When zinc-blende CdTe in F-43m is calculated with PBE, the volume is 36.2 Å^3/atom. When CdTe (F-43m) is measured, the volume is 34.01 Å³/atom (diffraction).
When quartz (silicon dioxide) in No. 154 is calculated with non-SCC DFTB (tight binding), the volume is 12.3 Å^3/atom. Experiment gives it a volume of 12.56 Å³/atom (diffraction).